Cs2MgGeTe4 in Fddd | Boltzmann equation in r2SCAN+rVV10 | share of the lattice thermal conductivity that is tunnelling between modes at 300 K by the Boltzmann equation in r2SCAN 19.51 % | ratio of the best direction's lattice thermal conductivity to the worst's at 300 K by the Boltzmann equation in r2SCAN 2.13 | lattice thermal conductivity in its worst direction at 300 K by the Boltzmann equation in r2SCAN 0.30 W/(m K) | mean width of the phonons, as a share of their frequency, at 300 K by the Boltzmann equation in r2SCAN 3.58 % | mean lattice thermal conductivity in r2SCAN with dispersion forces at 300 K 0.43 W/(m K)
α-tin monosulfide | r²SCAN | energy above competing phases 11 meV/atom | cohesive energy 3.58 eV/atom [measured: cohesive energy = 682 kJ/mol, or 3.53 eV per atom (heats of formation)]
Ba2Sn in C2/m, (20-1) face | r²SCAN | surface energy 0.5 J/m²
NaBa2SrTi2Ta2O12 in R-3m | r²SCAN | shear modulus 112 GPa | Young's modulus 279 GPa
Sc2HfAu6 in I4/mmm, (110) face | PBEsol | surface energy 1.3 J/m²
NbW2 in I4/mmm, (110) face | r²SCAN | surface energy 3.1 J/m²
Ga2Ge2S7 in Cmc2_1 | r2SCAN with the gap of HSE06, with independent particles | film's extinction coefficient k at 193 nm 1.72 | film's refractive index n at 193 nm 2.77
BiIr3S6 in P-31c | r²SCAN | energy of formation -0.4 eV per atom
cubic Y2O3 in Ia-3 | HSE06 | computed least direct gap 5.72 eV | computed band gap with spin-orbit coupling 5.68 eV | density 5.05 g/cm³ | energy above competing phases -580 meV/atom [measured: band gap = 5.6 eV (approximate value), band gap = 5.6 eV (approximate), density = 5.04 g/cm³ (bixbyite)]
B2AsP in P-4m2 | r2SCAN+rVV10 | computed band gap 1.3 eV
BSCl in P6_3mc | r2SCAN+rVV10 | volume 17 Å³ per atom
oP10-chromium tetraboride | r²SCAN | density 4.34 g/cm³ | energy above competing phases -61 meV/atom | cohesive energy 5.92 eV/atom | states at Fermi level 0.07 per eV per atom [measured: density = 4.25 g/cm³ (theoretical density)]
layered α-lithium aluminate | r²SCAN | volume 8 Å³ per atom [measured: LiAlO2 (P41212): volume = 10.52 Å³/atom (diffraction)]
SrW2O6 in C2/m | Boltzmann equation in r2SCAN+U (remark: without scattering by spins) | ratio of the best direction's lattice thermal conductivity to the worst's at 300 K by the Boltzmann equation in r2SCAN+U 1.93 | lattice thermal conductivity in its worst direction at 300 K by the Boltzmann equation in r2SCAN+U 3.01 W/(m K) | mean lattice thermal conductivity in r2SCAN+U at 300 K 4.70 W/(m K)
Zn4H2SCl4 in P3m1 | HSE06 | computed least direct gap 4.92 eV | density 2.74 g/cm³ | energy above competing phases 29 meV/atom
Cs2CaTe2 in Cmc2_1 | HSE06 | computed least direct gap 3.02 eV
stalderite (TlCuZn2As2S6), (100) face | r²SCAN | surface energy 0.4 J/m²
LiTlFe4O8 in F-43m | r2SCAN+U | net moment 0.0 μB per atom
SnBi2Sb2 in P-3m1 | r²SCAN | energy of formation 0.0 eV per atom
PtGeO4 in P2/m | r²SCAN | net moment 0.0 μB per atom
ordered Mg0.75Hg0.25Po in I-42m | r2SCAN+rVV10 | energy of formation -0.5 eV per atom
Sc2Tc3Ni in R-3m | r²SCAN | net moment 0.0 μB per atom
Sr4Cu2O7 in C2/m, temperature: 600 | HSE06 | lattice thermal conductivity along c at 600 K by the Boltzmann equation in HSE06 1.57 W/(m K)
Cu3Ta7O19 in P6_3/m | r2SCAN+U | electronic permittivity 5.73 | lowest optical vibration at Γ -5 cm⁻¹